{"formula": "Sn3Ge4Te7", "sg": "C2/m", "xc": "PET-MAD-S 1.6 (machine-learned potential)", "V/N [Å³ per atom]": 29.2}
{"formula": "Na2O (sodium monoxide)", "sg": "Pn-3m", "xc": "r²SCAN", "computed band gap [eV]": 1.03}
{"formula": "Au9InSn2", "sg": "P2", "case": "+3.6% (001) biaxial strain, out-of-plane dimension fixed", "xc": "WC", "density of states N(E) averaged over approximately EF ± 0.4 eV [states/eV per atom]": 0.328}
{"formula": "WNbCSi", "sg": "R3m", "case": "biaxially strained by +2.4% in the (0001) plane", "xc": "MACE-MPA-0 (machine-learned potential)", "V/N [Å³ per atom]": 13.6}
{"formula": "ScTaO4 (scandium orthotantalate)", "sg": "P-4m2", "xc": "LDA", "computed band gap [eV]": 2.45}
{"formula": "TiS2", "case": "sheet", "xc": "r²SCAN", "ionization potential [eV]": 6.12}
{"formula": "MnPSe3 (manganese selenophosphate)", "sg": "R-3", "case": "4 GPa", "xc": "rSCAN", "largest atomic spin magnetic moment [μ_B]": 4.166, "experiment": "MnPSe3 (layered rhombohedral, R-3) at ambient pressure: ordered moment = 4.666 μB (powder, for Mn, 15 K, neutron magnetic PDF)"}
{"formula": "ordered In0.5Ga0.5As", "sg": "P3m1", "xc": "GFN1-xTB (tight binding)", "V/N [Å³ per atom]": 25.2}